Formula; Space group; System; Theory; Remark; Result; experiment
ZrRhGe; Pnma; -; vdW-DF2; doubtful: it includes the strain energy of another functional's geometry; formation energy -0.63 eV/atom; -
AuC2Cr4Ga (11-20); P-6m2; 4.3 Å thick film; PBEsol; -; "density of states within about 0.2 eV of the Fermi level 0.867 states/eV per atom; spin polarisation near the Fermi level 21.73 %; largest spin moment on one atom 0.870 μB"; -
CuO4Sr (001); P-1; 12.2 Å thick film; PBEsol; -; work function 4.92 eV; -
ordered CuSe0.5Te0.5; I-42d; -; r2SCAN; -; volume 22.4 Å³/atom; -
AgBa2In7; P-4m2; neutral indium vacancy (site 3 of 5), supercell size: 30 atoms; HSE06; -; density of states within about 0.4 eV of the Fermi level 0.334 states/eV per atom; -
B2Co5P; Fmmm; cobalt-site iron (4-fold site), substituted fraction x = 1/20; PBEsol; doubtful: it relaxed to a cell whose proportions differ from the given one's by over 8%; substitution energy 0.15 eV; -
Pt2SnSr2 (010); C2/c; 8.9 Å thick film; HSE06; doubtful: it includes the strain energy of another functional's geometry; surface energy 0.95 J/m2; -
tetragonal AgInSe2; -; indium-site zinc, substituted fraction x = 1/8; r2SCAN; -; "lattice constant a 6.090 Å; lattice constant c 11.88 Å; mean distance from the doped site to its 4 nearest neighbours 2.461 Å; change in volume per atom -1.887 %"; -
FeGe2; -; thin (100)-oriented layer, approximately 9 Å thick, with Sn on the outermost Ge sites; PBEsol; -; net magnetic moment 0.43 μB/atom; -
LiBa2Sr2Bi3O12; Fmmm; -; mBJ; -; mean electron effective mass 0.46 m_e; -
Ba2MgAg2; P4/mbm; neutral Mg vacancy, 30-atom cell; PBEsol; -; density of states within about 0.4 eV of the Fermi level 0.726 states/eV per atom; -
Co10CuNi; Cm; -; EAM (force field); -; bulk modulus 181 GPa; -
Cu4SSe5Si2; Cm; -; r2SCAN; -; formation energy -0.38 eV/atom; -
Ge4N3Sc10; I4/mmm; nitrogen-site carbon (site 1 of 2), substituted fraction x = 1/6; optB88-vdW; -; density of states within about 0.4 eV of the Fermi level 0.603 states/eV per atom; -
As6GeLi2Si3; P1; -; r2SCAN; -; computed band gap 0.18 eV; -
Al5In; P4/mmm; neutral antisite indium on the aluminum sublattice (site 3 of 3), 54-site supercell, μ_In at the In-rich limit; r2SCAN; -; formation energy 0.51 eV; -
HfPt9Zn2; P4/mmm; neutral Pt vacancy (site 4 of 4), 24-atom cell, from the pure elements; PET-MAD-S 1.6 (machine-learned potential); -; formation energy 1.66 eV; -
Ag7SeTe3; Cm; neutral silver vacancy (site 5 of 5), supercell size: 33 atoms; HSE06; -; density of states within about 0.4 eV of the Fermi level 0.351 states/eV per atom; -
Br6K2S; Fm-3m; -; PET-MAD-S 1.6+D3(BJ) (machine-learned potential); -; "shear modulus (Hill average) 8.94 GPa; Young's modulus (Hill average) 23.10 GPa; elastic constant C11 25.40 GPa; elastic constant C12 15.02 GPa; elastic constant C44 12.88 GPa; highest zone-centre vibration of the computed cell 320.6 cm⁻¹"; -
Ca3Ge4Mg4; C2/m; -; r2SCAN; -; density of states within about 0.4 eV of the Fermi level 0.125 states/eV per atom; -
CeP2Ru2; I4/mmm; -; r2SCAN; -; "lattice constant a 4.054 Å; lattice constant c 9.749 Å; density 8.378 g/cm³; mean distance to the nearest neighbour 2.507 Å; shortest distance between two atoms 2.353 Å"; a = 4.042, c = 10.134 Å
Se6SnTi2; P-31m; -; LDA; -; density of states within about 0.4 eV of the Fermi level 0.408 states/eV per atom; -
Ga2Ni3Sc (10-10); P63/mmc; 3.5 Å thick film; HSE06; -; computed band gap 0.00 eV; -
Cd3Mg2S3Se2; Imm2; sulfur-site arsenic (site 2 of 3), substituted fraction x = 1/9; r2SCAN; -; "net spin moment of the cell 1 μB; largest spin moment on one atom 0.413 μB"; -